First-principles data

compound	symmetry	case	functional	remark	result	experiment
orthorhombic lead tin fluoride (PbSnF4)	Aem2	-	hybrid DFT (HSE06)	-	theoretical least direct gap 4.41 eV; theoretical band gap with spin-orbit coupling 4.20 eV	PbSnF4 (fluorite, Fm-3m): band gap 3.5 eV (quenched to room temperature)
hexagonal Cs3HgAsS	P6_3mc	-	r2SCAN+rVV10	-	density 3.96 g/cm³; energy above competing phases 137 meV/atom; cohesive energy 2.27 eV/atom	-
rhombohedral CuTaCl6	R3	-	DFT (r2SCAN)	-	magnetic moment 0.00 μB per atom	-
RbSb(BF4)F3	R3	-	DFT (r2SCAN)	-	theoretical band gap 6.30 eV	-
tetragonal CaRuB	P4/nmm	-	DFT (PBEsol)	-	magnetic moment 0.00 μB per atom	-
rhombohedral YZnPO	R-3m	-	hybrid DFT (HSE06)	-	theoretical band gap 2.05 eV	-
orthorhombic dinickel germanide	-	-	r2SCAN, from the optical spectrum	-	plasma energy of the free electrons 4.19 eV	-
Li9NS3	Pm-3m	-	DFT (r2SCAN)	-	density 1.74 g/cm³; energy above competing phases 6 meV/atom; cohesive energy 3.32 eV/atom	-
tetragonal FeIr3	P4/mmm	-	DFT (r2SCAN)	-	spin polarisation of the current, negative for the minority spin 0.0 %; lowest plasma frequency of any direction 4.50 eV; highest plasma frequency of any direction 5.84 eV; resistivity times mean free path 8.3 10⁻¹⁶ Ω m²; resistivity times mean free path, along the best axis 7.4 10⁻¹⁶ Ω m²; resistivity times mean free path, along the worst axis 11.1 10⁻¹⁶ Ω m²	-
orthorhombic Hf3RuB4	Pmmm	-	a learned potential, which relaxed it where DFT didn't	-	volume, as a learned potential alone relaxes it 11.67 Å³ per atom; formation energy, as a learned potential alone relaxes it -0.963 eV per atom; energy above rivals, as a learned potential alone relaxes it 49 meV per atom	-
rhombohedral LiAsTe2	R-3m	-	an optimally tuned hybrid (PBE-based, with a spin-orbit correction)	-	theoretical excess of the least direct gap over the band gap, by the optimally tuned hybrid 0.33 eV	-
trigonal Zr2N2S	P-3m1	-	DFT (r2SCAN)	-	electron effective mass 0.44 electron masses	-
Ac2GeTe7	Cmm2	-	r2SCAN+D4, from the optical spectrum	-	plasma energy of the free electrons 4.86 eV	-
hexagonal CaCu5	P6/mmm	-	PBEsol with the coupling to phonons	-	Sommerfeld coefficient γ 6.60 mJ/(mol K²)	-
monoclinic Ba8Ti3SiS16	Pm	-	an independent-particle absorption spectrum (r2SCAN, shifted to HSE06's gap)	-	birefringence at 589 nm 0.071; refractive index at 589 nm 2.44; theoretical height of the onset of absorption above the band gap 0.12 eV	-
triclinic ZnFe7O8	P-1	-	harmonic phonons (r2SCAN+U, with PBEsol+U's Born charges)	-	lowest optical phonon at Γ (negative if imaginary) by r2SCAN+U 133 cm⁻¹; highest phonon at Γ without the LO shift by r2SCAN+U 520 cm⁻¹; lowest phonon among the waves that double the cell (negative if imaginary) by r2SCAN+U 88 cm⁻¹; most imaginary phonon (negative, or 0 if there is none) by r2SCAN+U 0 cm⁻¹; top of the phonon spectrum by r2SCAN+U 562 cm⁻¹; mean phonon frequency by r2SCAN+U 284 cm⁻¹	-
trigonal LiOs2Be7Si2	P3m1	-	anisotropic Eliashberg theory in r2SCAN	-	superconducting temperature by anisotropic Eliashberg theory in r2SCAN 4.2 K	-
In2TeSeCl2	Cm	-	r2SCAN+rVV10	-	static dielectric constant 10.0	-
orthorhombic BaSrGa2	Amm2	-	linear response in PBEsol	-	electron-phonon coupling λ 1.08	-
tetragonal SrCaSi	P4/nmm	-	r2SCAN with independent particles and r2SCAN's gap, where absorption reaches 1 per μm	by direct transitions alone, 0.13 eV above the indirect gap	photon energy at which absorption reaches 1 per μm 0.74 eV	-
2H-LiTaSe2	P63/mmc	-	hybrid DFT (HSE06)	-	theoretical band gap 1.03 eV	-
trigonal Li3F2	P-3m1	-	DFT (PBE)	-	volume 10.7 Å³ per atom	-
tetragonal Ti3Tc2H2	I4/mmm	-	r2SCAN, from the Fermi surface	-	mean plasma frequency 4.17 eV	-
rhombohedral AuSiP	R3m	-	r2SCAN+rVV10	-	density 7.07 g/cm³; energy above competing phases -92 meV/atom; cohesive energy 4.27 eV/atom	-
orthorhombic Cs2SrCl4	Pbam	-	PBE0	-	band gap by PBE0 6.97 eV	-
ScAlO3	P63/mmc	-	DFT (r2SCAN)	-	volume 10.3 Å³ per atom	ScAlO3 (Pnma): volume 9.30 Å³/atom (diffraction)
tetragonal YTcSi	P4/nmm	-	DFT (PBEsol)	-	resistivity at 300 K of a square wire 8 nm wide 53.9 μΩ cm	-
hexagonal NaBeAs	P6_3/mmc	-	DFT (r2SCAN)	-	density 3.17 g/cm³; energy above competing phases -112 meV/atom; cohesive energy 3.12 eV/atom	density 3.16 g/cm³ (Ni2In type, directly measured density)
HgPSeS2	P-1	-	hybrid DFT (HSE06)	-	theoretical band gap 2.12 eV	-
orthorhombic gold(I) sulfide (Au2S)	Pbcm	temperature: 300, carriers: holes, doping: 19	phonons at Γ and the response to a field (r2SCAN+rVV10)	-	static permittivity, as AMSET was given it 8.0; polar phonon's effective energy 14 meV	-
hexagonal DyIr3B2	P6/mmm	-	isotropic Eliashberg theory in PBEsol	-	superconducting temperature by isotropic Eliashberg theory 4.9 K	-
hexagonal VNi3	P6_3/mmc	-	DFT (r2SCAN)	-	largest atomic moment 0.51 μB; magnetisation 0.00 T; size of the spin polarisation at Fermi level 0.0 %; lead of parallel spins over the best other order -6.8 meV per magnetic atom	-